Calculated properties

| Formula | Space group | System | expt. | Functional | Remark | Result |
|---|---|---|---|---|---|---|
| Hf3ZrO8 | P-4m2 | -0.8% biaxial strain in the (100) plane | - | DFT-PBEsol | - | volume 10.8 Å³ per atom |
| potassium hexachloromolybdate(IV) | Fm3̄m | - | a = 9.85 Å (diffraction) | DFT-PBEsol | - | lattice constant a 9.688 Å; density 2.826 g/cm³; mean distance to the nearest neighbour 2.600 Å; shortest distance from Mo to its first shell of neighbours 2.364 Å; longest distance from Mo to its first shell of neighbours 2.364 Å |
| WMoSe2Te2 | Pm | +3.6% shear strain between [100] and [010] | - | PBE+D3(BJ) | - | computed band gap 0.00 eV |
| antifluorite potassium bromoplatinate | - | - | - | HSE06@PBE | - | computed smallest direct gap 1.870 eV |
| Nb3AlN4 | P-6m2 | - | - | DFT-r2SCAN | - | density of states within about 0.2 eV of the Fermi level 0.031 states/eV per atom |
| rock-salt NaBr | Fm-3m | -1.2% biaxial strain in the (001) plane | - | r2SCAN+rVV10 | doubtful | lowest optical phonon at the zone centre (negative if imaginary) 121.7 cm⁻¹ |
| tin platinum sulfide (SnPt₂S₆) | P3̄1m | - | - | rev-vdW-DF2 | doubtful | mean electron effective mass 0.84 electron masses |
| titanium chromium oxide (TiCrO₃) | R3c | - | - | DFT-PBE | - | lattice constant a 5.012 Å; lattice constant c 13.92 Å; density 4.863 g/cm³; mean distance to the nearest neighbour 1.986 Å |
| sodium chromium tin oxide (NaCrSnO₄) | Imma | - | - | PBE+U | - | lattice constant a 6.246 Å; lattice constant b 6.450 Å; lattice constant c 8.924 Å |
| yttrium indium nitride (YInN₂) | P3m1 | - | - | revTPSS | doubtful | hole mass (harmonic mean over directions) 0.450 m_e |
| rocksalt germanium monotelluride | - | at 2 GPa | GeTe (distorted rock salt, R3m) at ambient pressure: band gap = 0.6 eV | PBEsol+SOC | - | computed band gap 0.00 eV |
| ordered Hg₀.₅Cd₀.₅Se | P3m1 | on the lattice of HgZnSe2 | - | MACE-MPA-0 (machine-learned potential) | without LO-TO splitting | highest zone-center phonon frequency 197 cm⁻¹ |
| intermetallic Ag₂CuSn | P2₁/m | -2.4% biaxial strain in the (001) plane | - | DFT-PBE | - | volume 17.8 Å³ per atom |
| titania | P4₂/nmc | on the lattice of HfO2 | unstrained TiO2 (phase not stated): band gap = 3.0 eV (298 K) | DFT-HSE06 | - | computed band gap 3.21 eV |
| ordered Si₀.₅Ge₀.₂₅Sn₀.₂₅ | Cm | -3.6% uniaxial strain along [100] | - | DFT (LDA) | - | volume 23.0 Å³ per atom |
| L12 FeNi3 | Pm-3m | - | volume = 11.14 Å³/atom (diffraction) | DFT-r2SCAN | - | volume 10.8 Å³ per atom |